{"compound": "KSbSe2", "space_group": "P4/mbm", "method": "SevenNet-0 (machine-learned potential)", "volume [Å³/atom]": 31, "lab value": "KSbSe2 (P-1): volume = 30.48 Å³/atom (diffraction)"}